Q: What does rVV10 give for Pb3Sn3Se2Te4 in C2/m (+3% biaxial strain in the (010) plane, other dimensions held)?
A: The calculated band gap E_g is 0.24 eV.

Task: estimate the LDA result for Ag₂GeHgSSe₃ in Cm (biaxially strained by +1% in the (001) plane).
Answer: calculated band gap E_g 0.00 eV

Q: What does PBEsol+SOC give for RuNiCu intermetallic in P4mm?
A: The calculated band gap E_g is 0.00 eV.

Q: What does B3LYP give for Al2SeSCl2 in Pm?
A: The calculated band gap E_g is 5.17 eV.

Q: What does HSEsol give for Mg₂Pd₃Sb (magnesium palladium antimonide) in P3̄m1 (biaxially strained by +2.4% in the (0001) plane)?
A: The calculated band gap E_g is 0.00 eV.

Q: What does HSE06 give for BeGe₂MgP₄ in I4̄ (biaxially strained by -1.2% in the (001) plane)?
A: The calculated band gap E_g is 1.89 eV.

Q: What does HISS+SOC give for ordered In₀.₈Ga₀.₂As in Imm2?
A: The calculated band gap E_g is 0.78 eV.
In the lab, In0.8Ga0.2As (alloy, zinc blende, F-43m) shows a band gap of 0.52 eV (film, 300 K, photoluminescence).

Task: estimate the HSE06 result for AuO₄Sb in C2/c.
Answer: calculated band gap E_g 3.71 eV

Q: What does r2SCAN0 give for InGa₅Sb₆ (indium gallium antimonide) in R3?
A: The calculated band gap E_g is 1.33 eV.

Q: What does r2SCAN give for MoAs₂ (molybdenum diarsenide) in C2/m (biaxially strained by -0.8% in the (001) plane)?
A: The calculated band gap E_g is 0.00 eV.
In experiments on unstrained MoAs2 (C2/m), the band gap is 0 eV (a metal, no gap).

Q: What does rev-vdW-DF2 give for PdSSnTe₃ in Cm?
A: The calculated band gap E_g is 0.00 eV.

Task: estimate the HSE06 result for FrRhF6 in R-3.
Answer: calculated band gap E_g 1.98 eV

Task: estimate the HSE06 result for B₂O₅PbSZr in P1.
Answer: calculated band gap E_g 4.36 eV

Task: estimate the HISS+SOC result for CdZn3S4 in P3m1.
Answer: calculated band gap E_g 3.18 eV
In the lab, Cd0.25Zn0.75S (alloy, P63mc) shows a band gap of 3.2 eV (film, optical absorption).

Q: What does HSE06 give for BiIn₆SbTe₄ in C2/m?
A: The calculated band gap E_g is 0.00 eV.

Task: estimate the r2SCAN+D3(BJ) result for MgS (magnesium sulphide) in P4₂/mnm (P = 2 GPa).
Answer: calculated band gap E_g 4.22 eV

Q: What does HISS+SOC give for ordered Sn₀.₃₇₅Si₀.₆₂₅ in R3m?
A: The calculated band gap E_g is 0.67 eV.

Q: What does HSE06 give for D03 Mg₃Y in Fm3̄m?
A: The calculated band gap E_g is 0.00 eV.

Q: What does r2SCAN+SOC give for TiMoGe (titanium molybdenum germanide) in P4/nmm?
A: The calculated band gap E_g is 0.00 eV.

Q: What does DD-r2SCANH give for Cu2Al2Se3S in Pm?
A: The calculated band gap E_g is 4.27 eV.

Q: What does HSE06 give for La2ZnGa in P4/mmm?
A: The calculated band gap E_g is 0.00 eV.

Q: What does HSE06 give for Po₃SSr₄ in Pm3̄m?
A: The calculated band gap E_g is 2.45 eV.

Task: estimate the PBEsol result for RhPtAl₂ intermetallic in Cmmm (same cell size and shape as RhNiAl₂).
Answer: calculated band gap E_g 0.00 eV

Task: estimate the HSE06 result for YScAu intermetallic in I4mm.
Answer: calculated band gap E_g 0.00 eV